Computed values

When WMo2Si6 in C222 (-1.5% biaxial strain in the (001) plane) is calculated with PET-MAD-S 1.6 (machine-learned potential), the cell volume per atom is 13.0 Å³ per atom.

When lonsdaleite (C) in P63/mmc, hexagonal (-0.8% equibiaxial strain in (0001)) is calculated with DFT (r2SCAN), the cell volume per atom is 5.6 Å³ per atom. Measurements on unstrained C (P63/mmc) find a volume of 5.56 Å³/atom (diffraction).

We ran DFT (PBEsol) on Pb2HfTiO6 in P4mm and found that its cell volume per atom is 13.3 Å³ per atom.

When AgNS3 in R3c, rhombohedral is calculated with DFT (PBE), the cell volume per atom is 19.0 Å³ per atom.